First-principles data

Within PBEsol, intermetallic Li$_3$Ga$_2$ in R$\bar{3}$m (remark: doubtful) is found to have a volume of 14.6 Å³ per atom. As measured, Li3Ga2 (R-3m) has a volume of 15.30 Å³/atom (diffraction).

Within PBEsol, the lithium arsenide (111) surface in Pm$\bar{3}$m (6.8-Å-thick slab) is found to have a density of states within about 0.2 eV of the Fermi level of 0.394 states/eV per atom.

NaLi2Ga3S3Se3 in P31m was studied in PBE, where its volume equals 19.2 Å³ per atom.

Within mBJ, ordered Mg$_{0.5}$Zn$_{0.5}$O in R$\bar{3}$m is found to have a calculated widest gap near the Fermi level of 4.556 eV and a calculated gap between filled and empty levels of 4.556 eV. In experiments on Mg0.5Zn0.5O (alloy), the band gap is 4.5 eV (film).

A 2D form of BiSbSeTe$_2$ in R3m (number of layers: 1) was studied in SevenNet-l3i5+D3(BJ) (machine-learned potential), where its cleavage energy equals 0.42 J/m².

the zinc(II) selenide (110) surface (13.9-Å-thick slab) was studied in PET-OMAD-S (machine-learned potential), where its surface energy equals 0.39 J/m². In the lab, it shows a surface energy of 0.6 J/m² ((110) face, fracture energy, fracture experiments).

Within HSE06, the beta-silicon nitride (0001) surface in P6$_3$/m (5.8-Å-thick slab) is found to have an electron affinity of 3.37 eV. In the lab, Si3N4 (amorphous) shows an electron affinity of 2 eV.

The (11-20) surface of MoRuN2 in P63/mmc (4.3 Å film) was studied in PBE, where its surface energy equals 1.82 J/m².

Within GLLB-SC, Ge$_4$S$_2$SeTe in Pc is found to have a hole mass (harmonic mean over directions) of 0.261 m_e.

Within LDA, a 2D form of NbS$_3$SeSn in Cm (N = 2 layers) is found to have a density of states within about 0.2 eV of the Fermi level of 0.205 states/eV per atom.

Within WC, the antifluorite lithia (111) surface (15.9-Å-thick slab) (remark: doubtful: it includes the strain energy of another functional's geometry) is found to have a surface energy of 0.59 J/m².

Within PBE+D3(BJ), a sheet of HfSSe in C2/m (1 layer) is found to have a hole mass (harmonic mean over directions) of 0.208 m_e.

A neutral Ti vacancy in beta-titanium(III) chloride (24-atom supercell) was studied in PBEsol (remark: doubtful: the average over energy may be far from the value at the Fermi level itself, and can even change the other way), where its density of states within about 0.4 eV of the Fermi level equals 0.103 states/eV per atom.

Within GLLB-SC, ClMg$_2$P in P$\bar{6}$m2 is found to have a calculated band gap of 3.44 eV.

Within PBE+D3(BJ), a 2D form of ordered GaTe$_{0.5}$Se$_{0.5}$ in R3m (N = 2 layers) is found to have a cleavage energy of 0.33 J/m².

B$_2$O$_7$SrY$_2$ in R32 was studied in PBEsol, where its density equals 3.061 g/cm³, its mean distance to the nearest neighbour equals 1.640 Å, its lattice constant a equals 5.230 Å, its lattice constant c equals 27.42 Å and its mean distance from Y to its 4 nearest neighbours equals 2.139 Å.

Within PBEsol, a neutral N vacancy (next to 1 Ge and 2 Si) in ordered Ge$_{1.5}$Si$_{1.5}$N$_4$ in P$\bar{6}$ (28-atom supercell) is found to have a mean outward shift of the defect site's first shell of neighbours of -0.117 Å and a largest shift of a host atom of 0.359 Å.

Within r²SCAN, a Cl-for-Se substitution in sphalerite-type cadmium selenide (site fraction 1/16) is found to have a lattice constant a of 6.164 Å, a mean distance from the doped site to its 4 nearest neighbours of 2.818 Å and a change in volume per atom of 1.273 %.

alpha′-CoFe was studied in MACE-MPA-0 (machine-learned potential), where its elastic Debye temperature equals 540.6 K.

The (11$\bar{2}$0) surface of ScNbCo$_2$Sb$_2$ (scandium niobium cobalt antimonide) in R3m (4.2-Å-thick slab) was studied in PBE, where its electron affinity equals 3.76 eV.

Within r²SCAN+D3(BJ)-ATM, a neutral Ba vacancy (site 1 of 2) in Ba$_2$SrTi$_3$O$_9$ (barium strontium titanium oxide) in Pm (30-atom supercell) is found to have a net spin moment of the cell of 1.985 μB and a largest spin moment on one atom of 0.238 μB.

Within PBEsol, the (110) surface of Rb2SiF6 in Fm-3m (12.2 Å film) is found to have an electron affinity of 1.34 eV.

A neutral Mn vacancy (site 1 of 2) in trimanganese tetroxide in I4$_1$/amd (28-atom supercell) was studied in r²SCAN+rVV10 (remark: not the ground state), where its net spin moment of the cell equals 45 μB and its largest spin moment on one atom equals 3.952 μB.

the zinc-blende Si$_{0.5}$Ge$_{0.5}$ (110) surface (H-terminated 9.9 Å slab) was studied in r²SCAN (remark: doubtful: it includes the strain energy of another functional's geometry), where its surface energy relative to the bulk and H2 molecules equals 0.229 J/m².